Computed values

CuVSbO6 (Pc) / r2SCAN+U / volume 11 Å³ per atom
DyPt2Si2 (I4/mmm) / r2SCAN+rVV10 / volume 17 Å³ per atom
BaBrHS (P6_3mc) / r2SCAN+rVV10 / volume 29 Å³ per atom
neodymium orthotantalate (NdTaO4) (P2_1/c) / DFT-HSE06 / volume 13 Å³ per atom [lab value: NdTaO4 (C2/c): volume 13.12 Å³/atom (diffraction)]
Cl6CrIn (C2) / DFT-r2SCAN / volume 26 Å³ per atom
Ba2Ga2O5 (Pbca) / DFT-HSE06 / volume 16 Å³ per atom
HfTeSe (P3m1) / r2SCAN+rVV10 / volume 28 Å³ per atom
cubic dititanium carbide / optB88-vdW / volume 13 Å³ per atom
O20Sn9Ti (Cmmm) / DFT-r2SCAN / volume 12 Å³ per atom
HfFe6Ge6-type GdGe6Mn6 / DFT-r2SCAN / volume 15 Å³ per atom
Co4MnTa (F-43m) / OFR2 / volume 12 Å³ per atom
BeGePSb (Cc) / DFT-r2SCAN / volume 21 Å³ per atom
Mo3W4 (I4/mmm) / DFT-r2SCAN / volume 16 Å³ per atom
orthorhombic lanthanum gallium oxide (Pnma) / r2SCAN+rVV10 / volume 12 Å³ per atom [lab value: volume 11.78 Å³/atom (diffraction)]
Mg2HgZn2Se5 (C2) / r2SCAN+rVV10 / volume 25 Å³ per atom
Co4CuSe8 (F-43m) / DFT-r2SCAN / volume 19 Å³ per atom